Computed values

Q: What does HISS give for WCo2 (space group C2/m) (at 3 GPa)?
A: The electronic density of states near the Fermi level (within about 0.2 eV) is 0.515 states/eV per atom.

Task: estimate the Stillinger-Weber (force field) result for CdTe (+3% shear strain between [001] and [110]).
Answer: strain energy 1.714 meV/atom and τ 0.531 GPa

Q: What does DFT (r2SCAN) give for AsAuSr (space group No. 187) (+1.6% biaxial strain in the (0001) plane)?
A: The lattice parameter along the a axis is 4.552 Å, the cell length c is 12.75 Å, the ρ_calc is 7.826 g/cm^3, the mean distance to the closest neighbouring atom is 2.871 Å, the shortest bond length from Sr to its first coordination sphere is 3.350 Å and the distance from Sr to its farthest first-shell neighbor is 3.419 Å.

Task: estimate the DSH result for orthorhombic Ba2In2O5.
Answer: computed VBM–CBM gap 3.11 eV
As measured, it has an optical gap of 2.94 eV (at an unstated temperature, by diffuse reflectance spectroscopy, on a polycrystal).

Task: estimate the DFT (r2SCAN) result for AgNi2Ru4 (space group No. 44) (on the lattice of Ni2AgCu4).
Answer: electronic density of states near the Fermi level (within about 0.2 eV) 0.872 states/eV per atom

Q: What does DFT (r2SCAN) give for C8Hf3Sc5 (space group No. 166)?
A: The enthalpy of formation is -0.68 eV atom⁻¹.

Task: estimate the DFT-PBEsol result for CoPdRu (space group No. 156).
Answer: magnetization M 0.64 μ_B/atom

Task: estimate the DFT (r2SCAN) result for In3Se (space group No. 139).
Answer: V/N 26.5 Å^3/atom

Task: estimate the mBEEF result for Co2Si2Zr (space group No. 139) (-3% uniaxial strain along [100]).
Answer: electronic density of states near the Fermi level (within about 0.2 eV) 0.388 states/eV per atom, strain energy 11.02 meV/atom and σ (uniaxial, tension positive) -8.787 GPa

Task: estimate the M05 result for GeIO6Sc (space group No. 149) (remark: doubtful: the cell's symmetry or starting geometry may have kept it from a lower structure).
Answer: computed E_g^dir 3.902 eV and optical transition energy (median) 9.929 eV

Task: estimate the HSE06+BSE result for InO6Sn2Ta (space group No. 225).
Answer: power reflection coefficient at 589 nm 23.40 % and index of refraction n for 589 nm light 2.874

Q: What does DFT (r2SCAN) give for Mg3Se2SnTe2 (space group No. 160)?
A: The ρ_calc is 5.016 g/cm^3, the mean distance to the closest neighbouring atom is 2.869 Å, the lattice parameter along the a axis is 4.122 Å, the cell length c is 40.82 Å and the average nearest-neighbor distance at the 6-coordinate Mg site is 2.880 Å.

Q: What does hybrid DFT (HSE06) give for Br2I2K2Te (space group No. 38)?
A: The total energy with respect to the Fmmm-ordered phase is 10.39 meV/atom.

Task: estimate the DFT-PBEsol result for O6TeW (space group No. 65) (-1.6% biaxial strain in the (100) plane) (remark: doubtful).
Answer: hole eff. mass (directional harmonic avg.) 1.676 m₀

Task: estimate the PET-OMAD-S (machine-learned potential) result for BCaRu2Si2 (space group No. 123).
Answer: G_VRH 101.0 GPa, E_Hill 247.8 GPa, second-order elastic constant C11 378.0 GPa, second-order elastic constant C12 85.73 GPa, second-order elastic constant C13 50.29 GPa and second-order elastic constant C33 262.5 GPa

Task: estimate the SevenNet-l3i5 (machine-learned potential) result for Fe3Co4Sn2 (space group P-3m1).
Answer: enthalpy of formation -0.03 eV atom⁻¹

Q: What does DFT (r2SCAN) give for FePdPt2 (space group No. 44) (on the lattice of Pt2FeCo)?
A: The magnetization M is 1.03 μ_B/atom.

Task: estimate the DFT-PBEsol result for Ni7Si (space group No. 187).
Answer: second-order elastic constant C44 64.22 GPa, Poisson's ratio from the Hill-averaged bulk and shear moduli 0.339, polycrystalline longitudinal sound velocity 6.277 km/s, transverse elastic wave velocity in the polycrystal 3.099 km/s and Debye temperature from elastic constants 474.8 K

Task: estimate the WC result for CdNi3 (space group No. 139).
Answer: magnetization M 0.24 μ_B/atom

Task: estimate the DFT-PBEsol result for K2ZnSnSe4 (space group I-42m) (on the lattice of Tl2ZnSnSe4).
Answer: compression modulus 26 GPa

Q: What does HSE06+D3 give for C10H8FNO2S (space group No. 2)?
A: The computed E_g^dir is 5.273 eV.

Task: estimate the PET-OMat-S (machine-learned potential) result for Cd3GaIn4Zr8 (space group No. 139).
Answer: V/N 21.6 Å^3/atom

Q: What does DFT-PBEsol give for Ga5Hf4Zn2 (space group No. 10)?
A: The enthalpy of formation is -0.40 eV atom⁻¹.

Task: estimate the DFT-PBEsol result for LaMnP2V (space group No. 119).
Answer: electronic density of states near the Fermi level (within about 0.2 eV) 0.813 states/eV per atom, spin polarisation in the vicinity of the Fermi level 25.06 %, largest atomic spin magnetic moment 1.789 μB, magnetocrystalline anisotropy K per atom (K > 0 for an easy axis) 0.040 meV/atom, uniaxial magnetocrystalline anisotropy constant K_u (positive for easy axis) 0.385 MJ/m³ and orbital magnetic moment of the most magnetic element 0.024 μB